compound & space group & system & functional & remark & volume per atom [Å3/atom] & measured \\
\hline
niobium disulphide & P42/mnm, #136 & external pressure of 2.5 GPa & r²SCAN & - & 19.9 & - \\
TaW & Fd-3m, #227 & - & LDA & - & 16.1 & - \\
BaNi2P4 & Immm, #71 & - & PET-OMat-S (machine-learned potential) & doubtful & 17.8 & - \\
AgAuO2 & Pmmm, #47 & - & LDA & - & 14.2 & - \\
BAl6Sb6As & R3m, #160 & - & r²SCAN & - & 26.9 & - \\
barium nitride & R-3c, #167 & - & PBEsol & - & 25.4 & - \\
Cu3GeN & Pm-3m, #221 & - & r²SCAN & - & 12.4 & - \\
V3Si2 & P4/mbm, #127 & - & rMS-RPBEl & - & 13.1 & - \\
ordered CdGe0.5Si0.5As2 & I-42m, #121 & - & r²SCAN & - & 24.7 & - \\
ordered Ti3Mo0.5W0.5Ge2 & C2/m, #12 & - & PET-OMat-S (machine-learned potential) & - & 15.7 & - \\
ordered Mg0.4Cd0.2Zn0.4O & R3m, #160 & - & HSE06 & - & 12.7 & - \\
KInTe2 & I-4m2, #119 & - & r²SCAN & - & 36.8 & KInTe2 (I4/mcm): volume = 33.78 Å³/atom (296 K, diffraction) \\